Computed values

At the MACE-MPA-0 (machine-learned potential) level, NaLaZr₂O₆ (sodium lanthanum zirconium oxide) [P4/mmm, tetragonal] shows a shear modulus (VRH average) of 69.29 GPa, a modulus of elasticity (Hill average) of 182.5 GPa, an elastic modulus C11 of 295.8 GPa, an elastic modulus C12 of 82.25 GPa, an elastic modulus C13 of 105.8 GPa and an elastic modulus C33 of 322.5 GPa.
According to PBE, Sn₂SSe [Pmm2, orthorhombic] (-0.5% uniaxial strain parallel to [010]) has a strain-induced change in total energy of 0.249 meV per atom and a stress along the uniaxial loading direction (positive for tension) of -0.585 GPa.
At the LDA+U level, Hf₃TiO₈ (hafnium titanium oxide) [C222, orthorhombic] (+2% (001) biaxial strain, out-of-plane dimension fixed) shows a conduction-band effective mass of 0.97 m_e.
According to LAK, intermetallic MoFeAl [I4mm, tetragonal] has an electronic DOS in a window of about ±0.2 eV centered on the Fermi energy of 0.677 states/eV per atom and a ⟨vF⟩ of 3.060 10⁵ m/s.
At the PBEsol level, Mg3Zn2O5 [I4/mmm] shows a mean atomic volume of 10 Å3/atom.
According to r2SCAN, YScAlN₃ (yttrium scandium aluminum nitride) [P3m1, trigonal] has an incompressibility of 205 GPa.
According to PBEsol, a two-dimensional structure of SnPtSe₄ (tin platinum selenide) (-1% equibiaxial in-plane strain) has an ionisation energy of 5.4 eV.
At the PBE level, HfMo₃N₄ (hafnium molybdenum nitride) [P2/m, monoclinic] (+6.75% shear, axes [001] and [010]) shows a calculated electronic band gap of 0.0 eV.
At the LDA level, MnNi2Si [P42/mmc] (remark: not the ground state) shows a magnetic moment of 0.9 μ_B/atom.
According to PET-OMat-S (machine-learned potential), Hf₃Nb₂N₅ (hafnium niobium nitride) [R-3m, rhombohedral] (remark: without LO-TO splitting) has a maximum zone-center phonon frequency (no LO-TO splitting) of 530 1/cm.
According to PBE, calcite-type MgCO₃ has a D_calc of 2.905 g/cc, an average nearest-neighbor distance ⟨dNN⟩ of 1.462 Å, a unit-cell edge length a of 4.686 Å, a cell length c of 15.21 Å and an avg. NN distance at the Mg site (6 neighbors) of 2.129 Å. When it is measured, the density is 3.05 g/cm³ (magnesite, approximate, natural mineral) and a = 4.633, c = 15.016 Å (magnesite).
According to PBEsol, vacancy-ordered double perovskite Rb2SnBr6 [Fm-3m] has an incompressibility of 13 GPa. Experimentally, it has a bulk modulus of 13.3 GPa (Brillouin scattering / ultrasonics).